{"compound": "AuAl5S8", "space_group": "F-43m, cubic", "method": "r²SCANh", "computed Eg (direct) [eV]": 2.32, "mass density [g/cm^3]": 3.81, "energy above the lowest-energy combination of other phases [meV atom⁻¹]": 51}
{"compound": "LaAlN2", "space_group": "P3121", "method": "r2SCAN", "computed Eg (direct) [eV]": 3.19}
{"compound": "YHfN2Cl", "space_group": "P3m1, trigonal", "method": "HSE06", "computed Eg (direct) [eV]": 3.33}
{"compound": "W3MoS8", "space_group": "P-6m2", "experiment": "Mo0.25W0.75S2 (alloy, P63/mmc): band gap = 2.27 eV (1 layer, 300 K, scanning tunnelling spectroscopy), optical gap = 1.9 eV (1 layer, reflectance contrast at room temperature)", "method": "HSE06", "computed Eg (direct) [eV]": 1.87, "computed band gap including spin-orbit coupling [eV]": 1.28}